Simulation summary

Task: estimate the GGA-PBEsol result for In3GaAl2As6 (space group Cm).
Answer: conduction-band effective mass 0.03 m0

Q: What does HSE06 hybrid DFT give for MoSi2-type Cr₂Al (-1% uniaxial strain along [100])?
A: The near-Fermi-level density of states (DOS, window half-width ≈ 0.2 eV) is 0.469 states/eV per atom and the Fermi velocity averaged over the Fermi surface is 4.869 10⁵ m/s.

Q: What does optPBE-vdW give for Ti2FeNi9 (space group P4/mmm) (remark: doubtful: it includes the strain energy of another functional's geometry)?
A: The E_f is -0.3 eV atom⁻¹.

Task: estimate the GGA-PBEsol result for rhombohedral Ba₃As₂O₈ (space group #166).
Answer: volume per atom 16 Å^3/atom
Measurements on it find a volume of 15.63 Å³/atom (diffraction).

Q: What does r2SCAN meta-GGA give for TlNa4Cl5 (space group Immm)?
A: The calculated energy gap is 3.4 eV.

Q: What does r2SCAN meta-GGA give for orthorhombic Mg₄CuS₅ (space group #71)?
A: The mass per unit volume is 3.140 g/cm^3, the ⟨dNN⟩ is 2.541 Å, the lattice parameter along the a axis is 3.640 Å, the length of lattice vector b is 5.106 Å, the lattice constant c is 18.27 Å and the mean bond length between the S site and its 6 nearest neighbours is 2.571 Å.

Q: What does GGA-PBEsol give for KNiRhCl6 (space group P-31c)?
A: The mass per unit volume is 3.068 g/cm^3, the ⟨dNN⟩ is 2.414 Å, the lattice parameter along the a axis is 6.070 Å and the lattice constant c is 14.02 Å.

Q: What does r2SCAN+SOC give for CeIrAl4Ga2 (space group P4/mmm) (+2.25% shear strain between [110] and [001])?
A: The near-Fermi-level density of states (DOS, window half-width ≈ 0.2 eV) is 0.835 states/eV per atom.